Computed values

Rb2PdCl4 (P4/mmm), +0.8% biaxial strain parallel to (001) | DFT (PBE) | strain normal to the (001) plane -0.538 %
Cu3In2AlO6 (P-3m1) | SevenNet-l3i5 (machine-learned potential) | bulk modulus 143 GPa
Ta2O5 (Cmmm), +3% uniaxial strain parallel to [100] | r2SCAN meta-GGA (remark: doubtful) | electron effective mass 0.43 m_e
ferroelectric orthorhombic ZrO2, under 7.5 GPa | DFT (PBEsol) | volume 11 Å³/atom [measured: ZrO2 (Pca21) at ambient pressure: volume = 11.28 Å³/atom (diffraction)]
IrPtGe2 (Pmn2_1), -0.8% biaxial strain parallel to (001) | r2SCAN meta-GGA | volume 16 Å³/atom
HfSiO4 (C2/c) | DFT (PBEsol) | volume 19 Å³/atom [measured: HfSiO4 (I41/amd): volume = 10.73 Å³/atom (diffraction)]
Ba2PbSnO6 (P4/mmm) | DFT (PBE) | density 7.493 g/cm³ | mean distance to the nearest neighbour 2.278 Å | lattice constant a 6.021 Å | lattice constant c 4.258 Å | mean distance from the Sn site to its 5 nearest neighbours 2.085 Å
BiSbTe3, sheet, +1% biaxial strain in its plane | DFT (PBEsol) (remark: without LO-TO splitting) | highest zone-center phonon 166 cm-1